DFT results

Calculations on a neutral Te-on-Sb antisite (site 3 of 6) in Sb2STe2 (P1) (30-atom cell) with PBE+D3(BJ) yield an avg. 1NN radial relaxation around the defect (+ outward, − inward) of 0.039 Å and a displacement d_max of the most displaced host atom of 0.181 Å.
Calculations on the (110) surface of zinc-blende AlP (F-43m) (11.6 Å film) with PBE yield a valence band maximum below the vacuum level of 5.73 eV.
With PBEsol, we obtain for the (001) surface plane of HfTiO4 (P2_1) (5.1 Å thin film) a theoretical electronic band gap of 2.90 eV. As measured, HfTiO4 (orthorhombic, Pbcn) has an optical gap of 3.42 eV (film, annealed, indirect allowed transition, XPS Hf:Ti 0.38:0.62, optical absorption).
Calculations on NbW2MoSe8 (Pmm2) with PBE yield a density of states N(E) averaged over approximately EF ± 0.4 eV of 0.267 states/eV per atom.
With r²SCAN+D4, we obtain for the (311) surface plane of ThB6 (Pm-3m) (3.7 Å thin film) a surface formation energy of 2.46 J/m2.
With r2SCAN, we obtain for a neutral native phosphorus interstitial (P_i) in In6AlPAs6 (P1) (relative to the pure elements, supercell of 28 atoms) a defect formation energy of 2.22 eV.
With HSE06@PBE, we obtain for a 2D sheet of Bi2Te2Se (R3m) (number of layers: 1) (remark: doubtful) an electron affinity of 4.53 eV.
Calculations on Cd5Se4Te (I-4m2) with PBE yield a theoretical width of the largest electronic gap close to EF of 0.366 eV and a theoretical HOMO-LUMO energy gap ΔEHL of 0.366 eV. Measurements on CdSe0.8Te0.2 (alloy, P63mc) find a band gap of 1.56 eV (film, optical absorption).